| Crystal | Space group | Case | experiment | Method | Remark | Result |
|---|---|---|---|---|---|---|
| InAlS<sub>3</sub> | P6<sub>1</sub> | - | - | HSEsol | - | average volume per atom 23 A^3/atom |
| Hf<sub>6</sub>Rh<sub>4</sub>Au<sub>3</sub>Sn<sub>7</sub> | R3 | - | - | r²SCAN | - | net magnetization 0.0 μB/atom |
| Zr<sub>2</sub>TiB<sub>6</sub> | P6/mmm | - | - | r²SCAN | - | K<sub>0</sub> 247 GPa |
| RaMo<sub>3</sub>Sb<sub>3</sub> | P6<sub>3</sub>/m | double counting: fixed, kelvin: 600 | - | PBEsol+DMFT at 600 K with a fixed double counting | - | proportion of states on the magnetic ions at the poorer edge of the DMFT band gap, defined as 0 if the gap is absent or set by a broad band 0.0 % |
| PbLuAgS<sub>3</sub> | Cmc2<sub>1</sub> | - | - | rev-vdW-DF2 | - | average volume per atom 23 A^3/atom |
| Lu4Ni2B3C4 | I4/mmm | - | - | r²SCAN | - | average volume per atom 12 A^3/atom |
| Na<sub>2</sub>O<sub>2</sub> | P-62m | element: Na, temperature: 600, vacancies: 2 | - | PET-MAD, by classical dynamics | - | E<sub>a</sub> for Na diffusion (2% Na-site vacancies, uMLIP-MD) 0.73 eV |
| Pb5O4S | P21/m | - | - | r2SCAN+rVV10 | - | net magnetization 0.0 μB/atom |
| LiAlSi2O6 | P1 | - | LiAlSi2O6 (C2/c): formation enthalpy = -3054 kJ/mol (298.15 K, critical compilation of experimental data) | r²SCAN | - | formation enthalpy -3.0 eV/atom |
| CsPaF6 | P-31c | - | - | HSE | - | theoretical band gap 6.8 eV |
| Te2S7 | C2 | - | - | r2SCAN+rVV10 | the crystal is unstable | −ΔE<sub>rxn</sub> for O<sub>2</sub> uptake 3.71 eV per molecule |
| Sr<sub>2</sub>CoO<sub>4</sub> | P2<sub>1</sub> | - | - | r2SCAN+U | - | average volume per atom 16 A^3/atom |
| Cs<sub>2</sub>MnS<sub>2</sub> | Ibam | - | volume = 33.54 Å³/atom (diffraction) | r2SCAN+rVV10 | - | average volume per atom 32 A^3/atom |
| Hf<sub>2</sub>SnN MAX phase | P6<sub>3</sub>/mmc | - | - | the learned potential PET-MAD, at its own relaxed structure and not DFT's | - | volume after relaxation with a machine-learning potential only 16.75 A^3/atom; E<sub>form</sub> (relaxed and evaluated with an ML potential) -1.120 eV/atom; energy relative to competing phases after MLIP-only relaxation 17 meV atom⁻¹ |
| LuNa3Sb2 | Pn-3m | - | - | r²SCAN | - | ρ 4.47 g/cm3; energy relative to the most stable decomposition products 117 meV atom⁻¹; cohesive energy (E<sub>coh</sub>) 2.78 eV/atom |
| MgAu(CN)3 | P21/m | - | - | r²SCAN | - | formation enthalpy 0.0 eV/atom |
| V2SbO6 | P42/mnm | - | - | r²SCAN | - | ρ 5.60 g/cm3; cohesive energy (E<sub>coh</sub>) 5.48 eV/atom; total DOS at the Fermi energy 0.607 per eV per atom |
| LiTiVO<sub>4</sub> | Imma | - | - | r2SCAN+U | - | maximum atomic magnetic moment μ<sub>max</sub> 1.47 Bohr magnetons; μ_0M_s 0.00 T; lowest energy among non-FM spin configurations, referenced to FM -8 meV per magnetic atom |
| LaFe<sub>2</sub>Si<sub>2</sub> | I4/mmm | - | - | r²SCAN | - | shear modulus G 63 GPa |
| CuPa<sub>2</sub>O<sub>6</sub> | Immm | - | - | r²SCAN | - | formation enthalpy -3.1 eV/atom |
| KPbO<sub>2</sub> | R-3m | - | - | r2SCAN+rVV10 | - | formation enthalpy -1.3 eV/atom |
| BeGeN<sub>2</sub> | Pmc2<sub>1</sub> | - | - | r²SCAN | - | net magnetization 0.0 μB/atom |
| Na<sub>2</sub>VBr<sub>4</sub> | Cmmm | - | - | r2SCAN+U | - | ρ 3.49 g/cm3; energy relative to the most stable decomposition products 9 meV atom⁻¹ |
| Na<sub>3</sub>Nb<sub>2</sub>O<sub>4</sub> | R-3m | - | - | r²SCAN | - | net magnetization 0.0 μB/atom |
| BiTeI | P3m1 | - | optical gap = 0.39 eV (295 K, absorption) | HSE06 with spin-orbit coupling | - | theoretical band gap 0.4 eV |
| CoCl2·2H2O | C2/m | - | - | r²SCAN | - | net magnetization 0.0 μB/atom |
| K<sub>2</sub>NaPuF<sub>8</sub> | I4/mmm | - | - | r²SCAN | - | ρ 4.44 g/cm3; energy relative to the most stable decomposition products 16 meV atom⁻¹; cohesive energy (E<sub>coh</sub>) 4.39 eV/atom |
| MnCrSi<sub>2</sub>N<sub>4</sub> | P2<sub>1</sub> | - | - | r2SCAN+rVV10 | - | formation enthalpy -1.0 eV/atom |
| LiNi<sub>3</sub>O<sub>4</sub> | Immm | - | - | r²SCAN | - | formation enthalpy -1.4 eV/atom |
| Ca<sub>3</sub>La<sub>2</sub>Te<sub>6</sub> | R-3m | - | - | r2SCAN+rVV10 | - | ρ 4.96 g/cm3; energy relative to the most stable decomposition products 78 meV atom⁻¹; cohesive energy (E<sub>coh</sub>) 4.57 eV/atom |
| SrMnO<sub>3</sub> | P6<sub>3</sub>/mmc | - | - | r²SCAN | - | formation enthalpy -2.6 eV/atom |
| Ba<sub>2</sub>GaNbO<sub>6</sub> | P-3m1 | - | - | r2SCANh | - | average volume per atom 13 A^3/atom |